Computed values

When a two-dimensional crystal of ordered W0.5Mo0.5Se2 (under an in-plane biaxial strain of -0.8%) is calculated with GFN1-xTB (tight binding), the mean electron effective mass is 0.64 electron masses.
When NbNiAl2 (I-4m2, #119) (ε = +2% along [100], all other strain components zero) is calculated with PBE, the calculated band gap is 0.00 eV.
We ran LDA on cubic lutetium dihydride (-0.75% equibiaxial strain in (110)) and found that its density of states within about 0.2 eV of the Fermi level is 0.192 states/eV per atom, its mean Fermi velocity is 7.123 10⁵ m/s, its energy relative to the unstrained cell is 0.800 meV/atom and its mean in-plane stress, positive in tension is -1.694 GPa.
We ran PET-OMat-S (machine-learned potential) on pyrophanite (MnTiO3) (R-3) (+1.12% shear strain between [1-100] and [11-20]) and found that its energy relative to the unstrained cell is 0.320 meV/atom and its shear stress is 0.804 GPa.
Measurements on Ba3P2O8 (R-3m) find a formation enthalpy of -3.329 eV/atom (298 K). We ran PBE on Ba3P2O8 (R-3m) (remark: doubtful: it includes the strain energy of another functional's geometry) and found that its formation energy is -2.84 eV per atom.
We ran r2SCAN on CoAgAl (I4mm, #107) (uniaxial strain ∥ [001]: +0.8%) (remark: doubtful) and found that its density of states within about 0.2 eV of the Fermi level is 0.451 states/eV per atom.
When Pb4ZnS4Se (Cm, #8) is calculated with PET-OMat-S (machine-learned potential), the shear modulus (Hill average) is 14.74 GPa, the Young's modulus (Hill average) is 37.22 GPa, the Poisson's ratio (Hill average) is 0.263, the longitudinal speed of sound in a polycrystal is 2.637 km/s, the transverse speed of sound in a polycrystal is 1.496 km/s and the elastic Debye temperature is 163.6 K.
When PbLa2SnO6 (R3, #146) is calculated with SevenNet-l3i5 (machine-learned potential), the shear modulus (Hill average) is 31.78 GPa, the Young's modulus (Hill average) is 85.57 GPa, the elastic constant C11 is 173.2 GPa, the elastic constant C12 is 105.8 GPa, the elastic constant C13 is 69.36 GPa and the elastic constant C33 is 86.67 GPa.
When Li2AuSn (F-43m) is measured, a = 6.438 Å (diffraction). When Li2AuSn (F-43m, #216) is calculated with PBEsol, the lattice constant a is 6.451 Å, the density is 8.153 g/cm³ and the mean distance to the nearest neighbour is 2.793 Å.
We ran PBEsol on CdZnSSe (P3m1, #156) and found that its formation energy is -0.63 eV per atom.
We ran Stillinger-Weber (force field) on Cd3Hg3Zn2Se8 (Cmm2) (+1.6% biaxial strain in the (001) plane) and found that its lowest optical phonon at the zone centre (negative if imaginary) is 52.31 cm⁻¹.
We ran PBEsol on In2Ga2AlAs5 (Cm, #8) (uniaxial strain ∥ [001]: +1%) and found that its energy relative to the unstrained cell is 0.462 meV/atom and its uniaxial stress, positive in tension is 0.639 GPa.
When diiron arsenide (P4/nmm, #129) is calculated with LDA, the net magnetic moment is 0.00 μB per atom.
We ran r2SCAN on AgNi2In (F-43m) and found that its formation energy is 0.14 eV per atom.
We ran LAK on rock-salt hafnium nitride (Fm-3m, #225) (remark: doubtful) and found that its mean Fermi velocity is 11.04 10⁵ m/s.
We ran PBE on V2Co3Cu3 (C2/m, #12) (uniaxial strain ∥ [001]: -4.5%) and found that its density of states within about 0.2 eV of the Fermi level is 0.663 states/eV per atom, its energy relative to the unstrained cell is 9.286 meV/atom and its uniaxial stress, positive in tension is -5.314 GPa.
We ran mBJ on InAlO3 (C2/m) and found that its calculated smallest direct gap is 3.763 eV.
We ran PBE+D3(BJ) on MoNbSe4 (P-6m2) (-1.6% biaxial strain in the (0001) plane) and found that its volume is 19.9 Å³ per atom.
We ran LDA on ZnWO4 (P2/c) (+1.5% uniaxial strain along [100], other dimensions held) and found that its calculated band gap is 2.80 eV.
When CoCu2 (Fm-3m, #225) is calculated with SCAN, the density of states within about 0.2 eV of the Fermi level is 0.366 states/eV per atom, the mean Fermi velocity is 7.779 10⁵ m/s, the spin polarisation near the Fermi level is -17.67 % and the largest spin moment on one atom is 1.947 μB.
When Zn4SnSiO8 (I-4, #82) (at the lattice parameters of Zn4GeSiO8) is calculated with PBEsol (remark: doubtful), the hole mass (harmonic mean over directions) is 4.203 m_e.
When TiMo3Se3Te5 (P3m1) (-1.5% biaxial strain in the (0001) plane) is calculated with rev-vdW-DF2, the density of states within about 0.4 eV of the Fermi level is 0.344 states/eV per atom, the energy relative to the unstrained cell is 5.257 meV/atom and the mean in-plane stress, positive in tension is -2.270 GPa.
We ran r2SCAN on MnV2P4O14 (P-1, #2) and found that its largest spin moment on one atom is 4.640 μB.
As measured, unstrained Y2CoGa8 (tetragonal Ho2CoGa8 type, P4/mmm) has a = 4.249, c = 11.053 Å (powder XRD). When Y2CoGa8 (P4/mmm, #123) (uniaxial strain ∥ [001]: +1%) is calculated with PBE, the lattice constant a is 4.235 Å, the lattice constant c is 11.26 Å, the density is 6.532 g/cm³, the mean distance to the nearest neighbour is 2.763 Å, the shortest distance from Ga to its first shell of neighbours is 2.484 Å and the longest distance from Ga to its first shell of neighbours is 3.053 Å.
We ran PET-OMAD-S (machine-learned potential) on HfGeSi2O8 (Pmmm, #47) (uniaxial strain ∥ [100]: +3.6%) and found that its energy relative to the unstrained cell is 13.91 meV/atom and its uniaxial stress, positive in tension is 12.96 GPa.
Experimentally, ZrO2 (P21/c) at ambient pressure has a volume of 11.72 Å³/atom (diffraction). When monoclinic zirconium dioxide (P2_1/c, #14) (at 16 GPa) is calculated with PET-MAD-S 1.6+D3(BJ) (machine-learned potential), the volume is 10.5 Å³ per atom.
We ran PBEsol on Cd4SeSTe2 (Pm, #6) (-2.4% equibiaxial strain in (001)) (remark: doubtful: the gap is so narrow that the bands may be crossed or inverted) and found that its calculated smallest direct gap is 0.029 eV.
We ran PBEsol on ordered Si0.5Ge0.5 (P2_1/m, #11) and found that its mean electron effective mass is 0.26 electron masses.
We ran PBEsol on Ga3Al5N3As5 (Cm, #8) and found that its volume is 18.5 Å³ per atom.
When MgScS2I (I-4m2, #119) (at the lattice parameters of MgScSe2I) is calculated with LDA, the lowest optical phonon at the zone centre (negative if imaginary) is 11.47 cm⁻¹.
We ran PBE on L12 AlFe3 (remark: without LO-TO splitting) and found that its highest zone-center phonon frequency is 352 cm⁻¹.
We ran PBEsol on rhombohedral silver antimony telluride and found that its density of states within about 0.2 eV of the Fermi level is 0.268 states/eV per atom and its mean Fermi velocity is 7.178 10⁵ m/s.